Calculations on NbBO4 (I41/amd) with r2SCAN+rVV10 yield an E_form of -2.86 eV/atom.
Calculations on rock-salt BaS (Fm-3m) with r2SCAN+rVV10 yield an E_form of -2.45 eV/atom. In the lab, it shows a formation enthalpy of -460 kJ/mol (298 K, tabulated standard enthalpy).
Calculations on Ca2Ir2Ge (Immm) with r2SCAN meta-GGA yield an E_form of -0.64 eV/atom.
Calculations on CsKHfCl6 (P21/m) with r2SCAN meta-GGA yield an E_form of -2.30 eV/atom.
With r2SCAN+rVV10, we obtain for Ca3PtN4 (Immm) an E_form of -0.60 eV/atom.
With r2SCAN meta-GGA, we obtain for Nb6GeSb (Pm-3) an E_form of -0.33 eV/atom.
With r2SCAN meta-GGA, we obtain for LiLaSn (P63mc) an E_form of -0.79 eV/atom.
Calculations on Ca2Al5Si (P4/mmm) with DFT (PBEsol) yield an E_form of -0.16 eV/atom.
With HSE06 hybrid DFT, we obtain for MgSnN2 (Pmc21) an E_form of -0.36 eV/atom.
Calculations on BaCdS2 (Cmcm) with r2SCAN meta-GGA yield an E_form of -1.60 eV/atom.
With DFT-LDA, we obtain for Li2YF5 (Pmmn) an E_form of -3.75 eV/atom.
Calculations on InSiH2Cl (P21/m) with r2SCAN+rVV10 yield an E_form of -0.35 eV/atom.
Calculations on RbTlCl2 (P4/mmm) with r2SCAN+rVV10 yield an E_form of -1.75 eV/atom.
With r2SCAN meta-GGA, we obtain for RbHg2AsBr2 (P-4m2) an E_form of -0.79 eV/atom.
With r2SCAN meta-GGA, we obtain for Mg2SnO4 (R3m) an E_form of -2.44 eV/atom.
Calculations on VO2F (C2/m) with r2SCAN meta-GGA yield an E_form of -2.63 eV/atom.
Calculations on LuCuHgSe3 (P63mc) with DFT (PBE) yield an E_form of -0.81 eV/atom.
Calculations on KGdS4 (P4/nbm) with r2SCAN meta-GGA yield an E_form of -1.42 eV/atom.
Calculations on PdTiTe2 (P3m1) with r2SCAN+rVV10 yield an E_form of -0.69 eV/atom.
With r2SCAN+rVV10, we obtain for SrCaGa6 (Imm2) an E_form of -0.51 eV/atom.
With r2SCAN+rVV10, we obtain for Au3Zn (Cmce) an E_form of -0.15 eV/atom.
Calculations on Cu2SiSe4 (I-4) with r2SCAN meta-GGA yield an E_form of -0.28 eV/atom.
With r2SCAN+U, we obtain for Rb2LiFeF6 (Fm-3m) an E_form of -2.98 eV/atom.
With r2SCAN+rVV10, we obtain for NaNbOF4 (C2) an E_form of -3.27 eV/atom.
With HSE06 hybrid DFT, we obtain for BiTiSbO6 (P-31c) an E_form of -1.94 eV/atom.
With r2SCAN meta-GGA, we obtain for ZnGa2Se4 (P-42c) an E_form of -0.77 eV/atom.
Calculations on Na2SnSeCl2 (P4/nmm) with r2SCAN+rVV10 yield an E_form of -1.53 eV/atom.
Calculations on ScHfN2 (I41/amd) with DFT (PBEsol) yield an E_form of -2.06 eV/atom.
Calculations on PbSeO3 (R3m) with r2SCAN+rVV10 yield an E_form of -1.12 eV/atom. As measured, PbSeO3 (P21/m) has a formation enthalpy of -127.3 kcal/mol (298 K).
Calculations on ThCu2Si2 (I4/mmm) with r2SCAN meta-GGA yield an E_form of -0.60 eV/atom.
With r2SCAN+rVV10, we obtain for Cs2CdCl2F2 (I4/mmm) an E_form of -2.42 eV/atom.
Calculations on IrSbTe (P213) with optB86b-vdW yield an E_form of -0.38 eV/atom.